Computed values

| crystal | space group | system | expt. | functional | remark | result |
|---|---|---|---|---|---|---|
| indium monosulfide | P-6m2, hexagonal | sheet, 4-layer | - | PET-MAD-S 1.6+D3(BJ) (machine-learned potential) | - | energy of cleavage 0.31 J m-2 |
| orthorhombic nickel germanide(010) surface | - | 6.9 Å thick | - | GGA-PBEsol | - | electron work function 4.68 eV |
| orthorhombic barium disilicide | Pnma, orthorhombic | N at the Si position (N_Si) (site 3 of 3), substitution level 1/16 | - | GGA-PBE | - | ΔE_sub 0.79 eV |
| Zn2MgO3 | P21, monoclinic | neutral vacant Zn site (Va_Zn) (site 2 of 2), 24-atom simulation cell, with respect to the elemental phases | - | PET-OMat-S (machine-learned potential) | - | E_f 5.51 eV |
| inverse Heusler AlCoMn2(110) surface | - | 8.0 Å thick | - | GGA-PBEsol | doubtful | highest spin moment of any atom 2.992 μ_B |
| ordered Ba0.5Sr0.5Zr0.5Ti0.5O3 | F-43m, cubic | - | - | MACE-MPA-0+D3(BJ) (machine-learned potential) | - | formation energy from the elements -3.40 eV per atom |
| Mo2Pt4NiSi5 | Pm | Ge substituting for Si (site 5 of 5), 1 in 10 | - | AM05 | doubtful: it includes the strain energy of another functional's geometry | ΔE_sub 0.60 eV |
| Ge2PBr | Pmn21 | - | - | rev-vdW-DF2 | - | formation energy from the elements -0.28 eV per atom |
| AlIn2Sb2As | P3m1, trigonal | neutral O in an interstitial position (O_i), 24-atom simulation cell, with respect to the elemental phases | - | DFT-LDA | doubtful: it includes the strain energy of another functional's geometry | E_f -2.27 eV |
| AlGaO3(100) surface | Pmn21, orthorhombic | 6.1 Å thick | - | HSEsol | doubtful: the cells may differ in a second way, such as a distortion that only some of them made, so their differences needn't come from the stated change | E_vac − E_VBM 8.25 eV |
| TiSiC2 | P3m1 | neutral C vacancy (site 1 of 8), 48-atom cell | - | GGA-PBE | doubtful: the moment doesn't fit the electron count, so bands are partly filled on this k-mesh | M_tot per cell 1.84 μ_B; highest spin moment of any atom 0.156 μ_B |
| Nb2PbBaO6 | P4/mmm, tetragonal | neutral vacant Ba site (Va_Ba), 40 atoms per supercell | - | GGA-PBE | - | N(E) within ~0.4 eV of EF 0.243 states/eV per atom |
| SnZrSr2O6 | I4/m, tetragonal | neutral vacant Sr site (Va_Sr), 30 atoms per supercell | - | optB88-vdW | doubtful: the moment doesn't fit the electron count, so bands are partly filled on this k-mesh | M_tot per cell 1.666 μ_B; highest spin moment of any atom 0.137 μ_B |
| ordered Zn0.75Cd0.25Cl2 | R-3m, rhombohedral | - | - | rev-vdW-DF2 | - | cell volume per atom 22.1 Å³/atom |
| HfSSe | P3m1, trigonal | - | - | HSE06@PBE | - | calculated minimum direct band gap 2.531 eV |
| orthorhombic GeS | Pnma | sheet, 1 layer | bulk GeS (Pnma): smallest direct gap = 1.6 eV (single crystal, room-temperature absorption) | HSE06@PBE | - | calculated minimum direct band gap 2.494 eV |
| ordered GaTe0.375Se0.125S0.5 | - | sheet | - | PET-OMAD-S (machine-learned potential) | - | formation energy from the elements -0.48 eV per atom |
| Al2CuRu | P4/mmm, tetragonal | neutral C in an interstitial position (C_i), 32 atoms per supercell | - | GGA-PBE | - | maximum host-atom displacement 0.353 Å |
| NiFeMn | I4mm, tetragonal | - | - | GGA-PBE | - | N(E) within ~0.4 eV of EF 1.181 states/eV per atom; highest spin moment of any atom 2.172 μ_B |
| TiWC2(11-20) surface | R-3m, rhombohedral | 9.1 Å thick | - | RPBE | - | electron work function 4.05 eV |
| KNaLi2Te2 | Pmma | (110) surface, 9.3 Å film | - | MS2 | - | E_vac − E_VBM 4.41 eV |
| Ge5Si9 | P1 | - | - | HSE | - | calculated widest gap in the density of states around EF 1.135 eV; calculated occupied-unoccupied gap 1.135 eV |
| AlGaInP3(11-20) surface | P3m1, trigonal | 6.0 Å thick | - | WC | - | E_vac − E_VBM 5.51 eV |
| rock-salt cesium chloride(001) surface | - | 3.4 Å thick | - | GGA-PBE | - | electron affinity 1.26 eV |